DFT results

Zn2(SeO3)(SeO4) [P1]; hybrid DFT (HSE06); theoretical bandgap energy: 5.02 eV
luzonite Cu3AsS4; hybrid DFT (HSE06); theoretical bandgap energy: 0.71 eV; vs expt.: band gap = 1.2 eV
Sr2Zr7O16 [R-3]; hybrid DFT (HSE06); theoretical bandgap energy: 5.73 eV
Bi2ZnZrO6 [R3]; r2SCAN+rVV10; theoretical bandgap energy: 3.41 eV